First-principles data

NbSn2Se3S3 (Cm) | rVV10 | atomic volume: 25.1 Å³/atom
TiRhCoSn (F-43m), (110) surface, 4.4 Å film | GAM (remark: not the ground state) | net magnetic moment μ: 0.01 μB/atom
Rh3Ni (Pmmm) | PET-OMat-S (machine-learned potential) | lowest optical phonon frequency at Γ (imaginary shown as negative): 121.5 cm^-1
ordered Hf0.25Zr0.75P (P3m1), neutral phosphorus vacancy (site 2 of 4), 32-site supercell | DFT (PBEsol) | average DOS within approximately ±0.4 eV of the Fermi level: 0.352 states/eV per atom
Hf3Pt2Ag3 (P-62m) | DFT (r2SCAN) | formation enthalpy: -0.56 eV per atom
(110) wolframite-type MgMoO4 surface (P2/c), film thickness 7.2 Å | HISS | calculated VBM–CBM gap: 5.20 eV; vs experiment: MgMoO4 (C2/m): optical gap 4.97 eV (the energy at which the edge's Urbach tails converge, from 100 to 500 K, by optical absorption, on a single crystal)
TaNbPt4Al10 (Cmmm) | MS0 | average DOS within approximately ±0.4 eV of the Fermi level: 0.390 states/eV per atom | energy of mixing ΔE_mix (reference states: NbPt2Al5 and TaPt2Al5, both in space group I4/mmm): 2.098 meV per atom
(100) NbSiC2 surface (Pmn21), film thickness 9.5 Å | DFT (PBEsol) | work function: 4.31 eV
(101) C11b Ti2Pd surface, film thickness 11.8 Å | mBEEF | work function: 3.24 eV
(001) YbNi4As2 surface (P42/mnm), film thickness 9.2 Å | hybrid DFT (HSE06) (remark: doubtful: it includes the strain energy of another functional's geometry) | E_surf: 1.55 J m⁻²
PtSe2Br2 (C2/m), two-dimensional crystal, number of layers: 3 | HSE06+D3 | cleavage energy: 0.22 J m⁻²
NaLiMnS2 (P1), neutral Li-on-Na antisite, 30-atom cell | mBEEF | calculated largest energy gap near the Fermi level: 2.519 eV | calculated HOMO-LUMO gap: 2.519 eV
AgBi2O3F (P21/m), lead-for-silver substitution, substituted fraction x = 1/4 | DFT (PBEsol) | substitution energy: -0.14 eV
(100) Ba2InO3Br surface (P4/nmm), film thickness 10.6 Å | TASK | ionization energy: 4.57 eV
(100) PdPtGe surface (I-4m2), film thickness 6.0 Å | DFT (r2SCAN) | average DOS within approximately ±0.2 eV of the Fermi level: 0.280 states/eV per atom
IrRhCo2 (I-4m2) | DFT (PBEsol) | stiffness matrix element C12: 206.1 GPa | stiffness matrix element C13: 195.5 GPa | stiffness matrix element C33: 470.9 GPa | stiffness matrix element C44: 203.5 GPa | largest single-site spin moment (m_max): 1.105 μ_B | Hill-averaged Poisson ratio: 0.253
ordered Hf0.75Ti0.25Ir3 (P4/mmm), neutral carbon interstitial defect, pure-element reservoirs, 32-atom supercell | MACE-MPA-0 (machine-learned potential) | energy of formation: 0.08 eV
(010) Zr2CoGa surface (P21/m), film thickness 7.5 Å | DFT (r2SCAN) | E_surf: 1.88 J m⁻²
RhPd4 (R-3m), neutral nitrogen interstitial defect, 35-site supercell | hybrid DFT (HSE06) | average DOS within approximately ±0.4 eV of the Fermi level: 1.163 states/eV per atom
La3BiO3 (C2/m), hafnium-for-lanthanum substitution (site 1 of 3), substituted fraction x = 1/18 | DFT (PBEsol) | net spin magnetization integrated over the cell: 1 μ_B | largest single-site spin moment (m_max): 0.038 μ_B
TaNi5 (Cmmm) | DFT (PBEsol) (remark: without LO-TO splitting) | maximum zone-center phonon frequency (no LO-TO splitting): 277 cm^-1
HP3-SiS2 | DFT (PBEsol) | atomic volume: 21.7 Å³/atom; vs experiment: volume 21.34 Å³/atom (diffraction)
Ag8Sn (I4/mmm) | optB88-vdW (remark: doubtful: it includes the strain energy of another functional's geometry) | formation enthalpy: 0.04 eV per atom
La6Te3SeS2 (C2/m) | DFT (r2SCAN) | average DOS within approximately ±0.4 eV of the Fermi level: 0.492 states/eV per atom